Pt2Al (Pmma): theory against experiment

Formation energy: calculated: r2SCAN -0.905 eV/atom | expt.: -264 kJ/mol, or -0.9121 eV/atom (formation enthalpy, quoted from the de Boer 1988 and Pretorius 1991 compilations)